Computed values

PdNi3Si4 (space group #6), biaxial ε_∥ = +1%, (100) plane / GGA-PBE / average DOS within approximately ±0.2 eV of the Fermi level 0.324 states/eV per atom / avg. in-plane stress (+ = tension) 1.878 GPa
Pb2ZrNbO6 (space group #25) / revPBE / average DOS within approximately ±0.2 eV of the Fermi level 0.289 states/eV per atom
NbW6 (space group #69) / LAK / calculated VBM–CBM gap 0.0 eV
CaMg3H8 (space group #71) / GGA-PBEsol / maximum distance from H to its first-shell neighbors 2.384 Å
NdVO3 (space group #221), under an applied pressure of 4.5 GPa / GGA-PBEsol / unit-cell edge length a 3.778 Å / crystallographic density D_x 7.489 g/cm3 / mean nearest-neighbour (NN) spacing 2.045 Å / shortest bond length from Nd to its first coordination sphere 2.671 Å / maximum distance from Nd to its first-shell neighbors 2.671 Å / ΔV/V_0 -2.020 % [experiment: NdVO3 (Pm-3m) at ambient pressure: a = 3.89 Å (diffraction); NdVO3 (perovskite, Pnma) at ambient pressure: density 6.868 g/cm³ (from unit-cell volume)]
GaAlBAs3 (space group Cm) / rev-vdW-DF2 / ΔE_f 0.0 eV/atom
AuInSn (space group #38) / WC / calculated VBM–CBM gap 0.0 eV
InGaN2 (space group #156) / PET-OMat-S (machine-learned potential) / cell volume per atom 14 A^3/atom
BaSrIn2O5 (space group #9), uniaxial strain ∥ [100]: +1% / r²SCAN / calculated direct gap E_g,dir 1.457 eV
L10 NiFe (space group P4/mmm), +0.75% uniaxial strain along [001] / CHGNet 0.3.0 (machine-learned potential) / cell volume per atom 11 A^3/atom [experiment: unstrained NiFe (P4/mmm): volume 11.49 Å³/atom (diffraction)]
TiCoCuAl (space group #99) / GGA-PBE / calculated VBM–CBM gap 0.0 eV
B20 CoSi, biaxially strained by +3.6% in the (001) plane, cell otherwise fixed / GFN1-xTB (tight binding) (remark: without LO-TO splitting) / ω_max(Γ) 357 cm⁻¹ [experiment: unstrained CoSi (B20 cubic, P213): highest zone-centre phonon 423.4 cm⁻¹ (single crystal, 40 K, inelastic neutron scattering)]
rutile SnO2 / HSE06@PBE / calculated VBM–CBM gap 2.7 eV [experiment: band gap 3.6 eV (tetragonal)]
PbHfO2S (space group P4/mmm), at 9 GPa / GGA-PBEsol / cell volume per atom 16 A^3/atom
Ga5AlP6 (space group #21), biaxial ε_∥ = +2.4%, (001) plane / GGA-PBEsol (remark: doubtful) / static k value 13
Hf2WC3 (space group #139) / r2SCAN+SOC / cell volume per atom 12 A^3/atom